First-principles data

| formula | symmetry | functional | elastic constant C33 [GPa] | elastic constant C44 [GPa] | Poisson's ratio (Hill average) | measured |
|---|---|---|---|---|---|---|
| CO2 | P42/mnm | vdW-DF2 | 20.32 | 9.39 | 0.327 | CO2 (Pa-3): Poisson's ratio = 0.26 (80 K) |